compound & space group & case & method & remark & result & lab value \\
\hline
CaF2 & Fm-3m & - & RPBE & of the electrons alone, at long wavelengths & optical refractive index 1.49; Δn 0.000 & refractive index = 1.434 (at 589 nm); CaF2 (Fm-3m): size of the birefringence = 0.0025 (evaporated film, from columnar microstructure, optic axis normal to film) \\
niobium triselenide (NbSe3) & P2_1/m & - & r2SCAN+D3 & - & lattice constant a 10.059 angstrom; lattice parameter b 3.489 angstrom; lattice parameter c 15.539 angstrom; unit cell parameter beta 108.12 ° & - \\
Pb2Nb2O3(SeO3)4 & C2/c & - & vdW-DF2 & - & mean atomic volume 17 Å³/atom & volume = 15.45 Å³/atom (293 K, diffraction) \\
Ba4B11O20F & Cmc2_1 & - & r2SCANh & - & computed energy gap 6.5 eV & - \\
iron digermanide (FeGe2) & I4/mcm & - & revTPSS & - & lattice constant a 5.821 angstrom; lattice parameter c 4.852 angstrom & a = 5.911, c = 5.001 Å (C16 type) \\
Hg3AsS4Br & P6_3mc & at the r2SCAN geometry & HLE17 & - & computed min. direct gap 2.22 eV & - \\
cerium tetraboride (CeB4) & P4/mbm & - & revTPSS & - & mean atomic volume 10 Å³/atom & volume = 10.64 Å³/atom (diffraction) \\
zirconium dioxide (ZrO2) & P4_2/nmc & - & HSE06+D3 & - & computed energy gap 5.8 eV & band gap = 5.8 eV (tetragonal) \\
ferroelectric sodium nitrite & - & - & AM05 & - & bulk modulus 22 GPa & bulk modulus = 21.9 GPa (single crystal, X-ray diffraction in a diamond anvil cell) \\
Nb2CAs MAX phase & - & - & r²SCAN & - & cohesive energy 6.59 eV atom⁻¹ & - \\
PdCrO2 & R-3m & - & optB88-vdW & - & bulk modulus 174 GPa & - \\
antifluorite Li2Se & Fm-3m & - & DFT-LDA & - & computed min. direct gap 3.53 eV & - \\